Computed values

hexagonal CaMn3Fe3GeP3 (space group P-6m2, hexagonal) was studied in PBE, where its largest site-resolved magnetic moment equals 2.22 Bohr magnetons, its saturation magnetic polarisation Js equals 0.75 T, its absolute value of the spin polarization at EF equals 28 % and its FM stabilisation energy against the most favourable competing order equals 7 meV per magnetic atom.
hexagonal LiMnCl3 (space group P6322, hexagonal) was studied in r2SCAN+U, where its ρ equals 2.82 g/cm³.
Experiment gives Sn6SiO8 (P63mc) a volume of 18.77 Å³/atom (diffraction). hexagonal Sn6SiO8 (space group P63mc, hexagonal) was studied in r²SCAN, where its average volume per atom equals 18.3 Å³/atom.
LiMn2P2 (space group I4/mmm) was studied in r²SCAN, where its largest site-resolved magnetic moment equals 3.25 Bohr magnetons, its saturation magnetic polarisation Js equals 0.00 T, its absolute value of the spin polarization at EF equals 0.0 % and its FM stabilisation energy against the most favourable competing order equals -53 meV per magnetic atom.